Simulation summary

HfSi$_{2}$N$_{4}$ (space group Pm), -3% uniaxial strain along [010], other dimensions held by DFT-LDA → ⟨d$_{NN}$⟩ 1.769 Å, minimum first-shell distance around Si 1.695 Å, distance from silicon to the furthest atom in its first coordination sphere 1.816 Å
RbBiTe2 (space group P63/mmc) by DFT (PBEsol) → cell volume per atom 37.7 A^3/atom
rock-salt potassium fluoride, +0.5% uniaxial strain along [111] by HSE06@PBE → calculated bandgap 8.40 eV [experiment: unstrained KF (rock-salt, Fm-3m): band gap = 11.0 eV (approximate)]
hexagonal barium zirconium selenide (space group P6$_{3}$/mmc) by DFT (PBE) → cell volume per atom 29.0 A^3/atom
lead iron tantalate (space group Fm$\bar{3}$m) by DFT (PBEsol) (remark: doubtful: the run may have ended in a false, metastable or unconverged electronic or spin state) → magnetization M 0.10 μB per atom
HfZrSn2S8 (space group C2/m), +1% uniaxial strain along [010] by DFT (PBE) (remark: doubtful: the gap is so narrow that the bands may be inverted) → electron band mass 0.18 m0
NiPdSi$_{2}$ (space group P2$_{1}$), at 4 GPa by r2SCAN+rVV10 → calculated bandgap 0.00 eV
L10 AuCu, -0.5% biaxial strain in the (001) plane by r2SCAN meta-GGA → mean density of states in a window of roughly ±0.2 eV centred on E$_{F}$ 0.266 states/eV per atom, mean in-plane stress (negative in compression) -0.825 GPa
FeTaTe$_{4}$ (space group P2/m) by PET-OMat-S (machine-learned potential) (remark: doubtful: it includes the strain energy of another functional's geometry) → heat of formation -0.16 eV/atom
ZrMoN$_{2}$ (space group P$\bar{3}$m1), +3% biaxial strain in the (11-20) plane by SevenNet-l3i5 (machine-learned potential) → strain energy E$_{s}$ 25.64 meV atom⁻¹, mean in-plane stress (negative in compression) 12.57 GPa
LiAg$_{2}$Sb (space group Fm$\bar{3}$m) by DFT (PBEsol) → mass density 7.828 g/cm^3, ⟨d$_{NN}$⟩ 2.874 Å, lattice parameter along the a axis 6.636 Å, avg. NN distance at the Sb site (8 neighbors) 2.874 Å
Mo$_{4}$FeCoB$_{4}$ (space group P4/m), -2% biaxial strain in the (110) plane by DFT (PBE) → lattice constant c 3.119 Å, mass density 8.851 g/cm^3, ⟨d$_{NN}$⟩ 2.102 Å, minimum first-shell distance around Co 2.255 Å, distance from cobalt to the furthest atom in its first coordination sphere 2.314 Å, lattice strain Δd/d$_{0}$ of the (110) planes 1.536 %
CrWVO$_{6}$ (space group P$\bar{4}$2$_{1}$m), -1.2% biaxial strain in the (001) plane by MACE-MPA-0 (machine-learned potential) → strain energy E$_{s}$ 3.033 meV atom⁻¹, mean in-plane stress (negative in compression) -3.674 GPa
PbTa4C4Sn (space group P3m1) by DFT (PBEsol) → mean density of states in a window of roughly ±0.2 eV centred on E$_{F}$ 0.235 states/eV per atom
indium bismuthide (space group P4/nmm), +2.4% uniaxial strain along [001], other dimensions held by DFT (PBE) (remark: without LO-TO splitting) → top zone-centre optical mode 115 1/cm
Ni2P (space group P-62m), -3.6% uniaxial strain along [0001] by r2SCAN meta-GGA → mean density of states in a window of roughly ±0.2 eV centred on E$_{F}$ 0.547 states/eV per atom, applied uniaxial stress (σ > 0 for tension) -5.440 GPa
SnGe$_{2}$O$_{6}$ (space group C222) by PBE+D3 → electron band mass 0.38 m0
Pd$_{2}$GeSi (space group P2$_{1}$) by PET-OMat-S (machine-learned potential) → lowest Γ-point phonon frequency excluding acoustic modes (imaginary reported as negative) 63.42 1/cm
NbSi6C5Ge2 (space group R3m) by GFN1-xTB (tight binding) → mean density of states in a window of roughly ±0.4 eV centred on E$_{F}$ 0.390 states/eV per atom
spinel zinc indate, -2% uniaxial strain along [110] by DFT (PBEsol) (remark: doubtful) → directional harmonic mean hole mass ⟨1/m$_{h}$*⟩⁻¹ 1.536 m0
SnGeSiS$_{6}$ (space group Cc) by r2SCAN meta-GGA → minimum first-shell distance around Sn 2.400 Å, distance from tin to the furthest atom in its first coordination sphere 2.446 Å
Te$_{2}$Se$_{7}$ (space group P1), at 0.5 GPa by DFT (PBEsol) → lattice parameter along the a axis 6.653 Å, lattice constant b 6.682 Å, lattice constant c 6.726 Å, mass density 5.922 g/cm^3, ⟨d$_{NN}$⟩ 2.516 Å, minimum first-shell distance around Se 2.471 Å
Mo2SSe3, sheet, +3% uniaxial strain along a shortest lattice vector, other dimensions held by HSE06@PBE → calculated bandgap 1.97 eV
Na3As-type sodium antimonide by DFT (PBE) → G$_{VRH}$ 12.10 GPa, Young's modulus (Voigt–Reuss–Hill average) 30.12 GPa, elastic stiffness c11 41.41 GPa, elastic stiffness c12 14.86 GPa, elastic stiffness c13 4.52 GPa
InScN$_{2}$ (space group P3m1), at 6 GPa by DFT (PBE) → lowest Γ-point phonon frequency excluding acoustic modes (imaginary reported as negative) 120.6 1/cm, ⟨ε$_{∞}$⟩ 6.802
TiPtAl2 (space group Fm-3m), -0.5% uniaxial strain along [110] by DFT (PBE) → mean density of states in a window of roughly ±0.2 eV centred on E$_{F}$ 0.673 states/eV per atom, average band velocity magnitude at E$_{F}$ 2.904 10⁵ m/s, spin polarization around the Fermi energy 64.97 %, largest local spin magnetic moment μ$_{spin}$ 1.326 μB, strain energy E$_{s}$ 0.169 meV atom⁻¹, applied uniaxial stress (σ > 0 for tension) -0.733 GPa
SiNb$_{2}$N$_{3}$ (space group P$\bar{3}$m1) by DFT (PBE) → mean density of states in a window of roughly ±0.4 eV centred on E$_{F}$ 0.333 states/eV per atom
Cd3ZnSe2Te2 (space group P3m1) by SevenNet-0 (machine-learned potential) → G$_{VRH}$ 11.25 GPa, Young's modulus (Voigt–Reuss–Hill average) 30.81 GPa, elastic stiffness c11 52.69 GPa, elastic stiffness c12 32.39 GPa, elastic stiffness c13 29.74 GPa, elastic stiffness c33 66.63 GPa
KScO$_{2}$ (space group R$\bar{3}$m), +3% uniaxial strain along [1-100] by DFT (PBEsol) → lowest Γ-point phonon frequency excluding acoustic modes (imaginary reported as negative) 121.8 1/cm
Zr$_{2}$V$_{2}$WRe (space group C2/m) by r2SCAN meta-GGA → heat of formation -0.26 eV/atom
diamond-cubic germanium by DFT-LDA → cell volume per atom 22.3 A^3/atom [experiment: volume = 22.64 Å³/atom (298 K, diffraction)]
WMoZn$_{12}$ (space group R$\bar{3}$m), -4.5% biaxial strain in the (0001) plane by PW91 → cell volume per atom 15.0 A^3/atom